Simulation summary

PBEsol run on WNb (Pm-3m) finished: formation energy per atom = -0.04 eV per atom
PET-OMAD-S (machine-learned potential) run on LaAgSb₂ (P4/nmm), at 4 GPa finished: Hill shear modulus = 36.61 GPa, aggregate Young's modulus Y (VRH) = 95.46 GPa, elastic stiffness coefficient c11 = 128.0 GPa, elastic stiffness coefficient c12 = 72.80 GPa, elastic stiffness coefficient c13 = 57.34 GPa, elastic stiffness coefficient c33 = 105.9 GPa
LDA run on SnZrSe4 (I-4) (remark: doubtful) finished: hole eff. mass (directional harmonic avg.) = 0.590 m_0
PBEsol on HSE06 bands with spin–orbit coupling run on GaBP2 (P-4m2), -1.5% biaxial strain in the (001) plane finished: electron mobility (directional average, 300 K) = 1259 cm2/V·s, μ_e,⊥(300 K) along the strain-plane normal = 1895 cm2/V·s, μ_p at 300 K (isotropic average) = 643.8 cm2/V·s, μ_p (∥ strained plane, avg., 300 K) = 593.4 cm2/V·s
PBEsol run on Al₃P₂Sb (I-4m2), +0.8% biaxial strain in the (001) plane (remark: doubtful) finished: lattice thermal conductivity parallel to c (300 K) = 13.88 W/(m K)
PBEsol run on Mo2ZrCN2 (P3m1) (remark: without LO-TO splitting) finished: highest-frequency Γ mode without LO–TO splitting = 660 cm-1
GW (G₀W₀@PBE) run on InGaP₂ (P3m1), +3.6% uniaxial strain along [0001], other dimensions held finished: calculated E_g = 1.09 eV [experiment: unstrained InGaP2 (alloy, F-43m): band gap 1.9 eV (295 K)]
PBE run on ZnCdSe2 (Cm) finished: mixing energy relative to CdSe and ZnSe in the P63mc structure = 16.60 meV per atom
optB88-vdW run on RhAl₃ (Pm-3m) finished: electronic DOS in a window of about ±0.2 eV centered on the Fermi energy = 0.334 states/eV per atom
PET-OMAD-S (machine-learned potential) run on WMo₂ (I4/mmm) finished: compression modulus = 272 GPa
HSE06@PBE run on antifluorite sodium sulfide, -1% biaxial strain in the (001) plane finished: calculated minimum direct band gap = 3.540 eV
PBEsol run on AuCu3-type YPt₃ finished: compression modulus = 196 GPa